Simulation summary

Immm CsS(011) on P63mc ZnO(11-20) | r2SCAN+rVV10 with HSE06 band edges | hole barrier from the film into the substrate: 1.37 eV | electron barrier from the substrate into the film: 1.56 eV
cubic titanium nitride (100) deposited on rhombohedral GST124(0001) | r2SCAN+rVV10 (remark: this method failed a lab check: work of separation) | work of separation per unit area: 0.611 J m⁻²
P42/mnm TaO2(100) on Fm-3m Au(111) | r2SCAN+rVV10 | work of separation per unit area: 0.765 J m⁻² | minimum atom–atom distance between film and substrate: 2.58 Å | contact potential difference: -0.898 eV
monoclinic RbTaO$_{3}$ | DFT (r2SCAN) | atomic volume: 17 Å3/atom; vs expt.: volume = 16.53 Å³/atom (diffraction)